S5SeW3 (Cm, monoclinic), +2% biaxial strain in the (001) plane | GFN1-xTB (tight binding) | calculated smallest direct gap 1.366 eV
GeO8Si3 (C2, monoclinic), -0.5% uniaxial strain along [010] | optB88-vdW | average volume per atom 14 A^3/atom
WSeS (tungsten sulfide selenide) (P-3m1, trigonal) | HSE06@PBE | calculated smallest direct gap 1.417 eV [experiment: WSeS (alloy, P63/mmc): optical gap = 1.77 eV (1 layer, micro-photoluminescence peak)]
As3BiGaIn3 (Amm2, orthorhombic) | GGA-PBEsol | E_form -0.1 eV per atom
Hf3S4Se2 (P-3m1, trigonal) | HSE | calculated smallest direct gap 1.733 eV
AlF5Fe (Immm, orthorhombic), +0.75% uniaxial strain along [010] | vdW-DF2 | largest local spin magnetic moment μ_spin 3.696 μ_B | elastic strain energy 0.271 meV/atom | σ (uniaxial, tension positive) 0.920 GPa
HfO4V (Pc, monoclinic), no spin | DFT-LDA (remark: doubtful: it includes the strain energy of another functional's geometry) | ΔE with respect to the FM-initialized state 99.09 meV per V atom
AlCuO6Sn2 (R3, rhombohedral) | GGA-PBE | E_form -1.6 eV per atom
K3CoV2O8 (C2/m) | PBE+U | largest local spin magnetic moment μ_spin 3.100 μ_B
Mn2Ti Laves phase | GGA-PBEsol | electronic DOS in a window of about ±0.4 eV centered on the Fermi energy 1.323 states/eV per atom
HfMoSe4 (P2/m, monoclinic) | PBE+D3(BJ) | average volume per atom 21 A^3/atom
GaN (gallium(III) nitride) | GGA-PBEsol (remark: without LO-TO splitting) | top zone-centre optical mode 681 1/cm [experiment: highest zone-centre phonon = 692 cm⁻¹ (300 K, inelastic x-ray scattering)]
CuZnAs (F-43m) | GGA-PBEsol | average volume per atom 16 A^3/atom
YCrO3 (yttrium orthochromite) (Pnma, orthorhombic), -1.5% biaxial strain in the (001) plane, other dimensions held | WC (remark: not the ground state) | net spin moment 0.6 Bohr magnetons per atom
CO4Si (I41md, tetragonal), +2.4% uniaxial strain along [110] | r²SCAN | average lateral strain -0.936 %
Ag2Sn2SrZr (R3m, rhombohedral), -1.6% biaxial strain in the (0001) plane | GGA-PBEsol | electronic DOS in a window of about ±0.2 eV centered on the Fermi energy 0.206 states/eV per atom | elastic strain energy 5.292 meV/atom | mean in-plane stress (negative in compression) -2.147 GPa